Simulation summary

compound; symmetry; system; method; volume [Å³ per atom]; measured
WRh₃; Pm-3m; -; vdW-DF3-opt2; 14.1; WRh3 (P63/mmc): volume = 14.00 Å³/atom (diffraction)
LaAg₂Al₂; I4/mmm; uniaxial strain ∥ [110]: +3%; rev-vdW-DF2; 21.9; -